| Crystal | Symmetry | System | lab value | Theory | Volume [Å³ per atom] |
|---|---|---|---|---|---|
| monoclinic Si4GeCSn2 | #8 | (001) plane strained biaxially by -0.75% | - | r2SCAN | 21 |
| tetragonal Fe | #139 | - | Fe (Im-3m): volume 11.77 Å³/atom (300 K, diffraction) | PBE | 11 |